First-principles data

Q: What does hybrid DFT (HSE06) give for KBe4As2P (R-3m) (on the lattice of RbBe4As2P)?
A: The average nearest-neighbour interatomic distance is 2.360 Å and the mean K-site bond distance (CN = 18) is 3.640 Å.

Task: estimate the SG4 result for InGeP (P3m1) (+0.75% biaxial strain in the (0001) plane).
Answer: volume per atom 24.7 Å^3/atom

Task: estimate the AM05 result for Heusler Co2GaTi.
Answer: volume per atom 11.8 Å^3/atom
In experiments on it, the volume is 12.50 Å³/atom (diffraction).

Task: estimate the M06-SX result for CdSe (R-3m) (on the lattice of CdTe).
Answer: computed smallest valence-to-conduction band gap at the same k-point 1.645 eV and hole effective mass (harmonic mean over directions) 1.076 m_e
In experiments on unstrained CdSe (P63mc), the hole mass is 0.6 m_e. In experiments on unstrained CdSe (α, P63mc), the band gap is 1.74 eV (298 K).